DFT results

C3H7O2N in #2 by r²SCAN+rVV10 => enthalpy of formation -0.50 eV per atom; vs experiment: formation enthalpy = -0.4123 eV/atom
Pt2 Sr1 Zn1 in #166 by DFT (r2SCAN) => enthalpy of formation -0.86 eV per atom
Ca2 Mo1 O6 Zr1 in #2 by r²SCAN+U => enthalpy of formation -3.13 eV per atom
Cr1 Ta2 in #63 by DFT (r2SCAN) => enthalpy of formation 0.09 eV per atom
H1 K6 Na15 Tl18 in #200 by DFT (r2SCAN) => enthalpy of formation -0.16 eV per atom
H5 I1 Rb6 in #12 by r²SCAN+rVV10 => enthalpy of formation -0.47 eV per atom
Li4Dy3ScS8 in R-3m by DFT (r2SCAN) => enthalpy of formation -2.09 eV per atom
Se2 V1 in #11 by r²SCAN+rVV10 => enthalpy of formation -0.84 eV per atom
Mn2 Pd1 Ti3 in #123 by DFT (r2SCAN) => enthalpy of formation -0.32 eV per atom
Rh4 Sb1 Sc3 in #166 by DFT (r2SCAN) => enthalpy of formation -0.95 eV per atom
C38H30Ge2O2Pt in #2 by r²SCAN+rVV10 => enthalpy of formation 0.00 eV per atom
Gd1 O8 Tl1 W2 in #164 by DFT (r2SCAN) => enthalpy of formation -2.50 eV per atom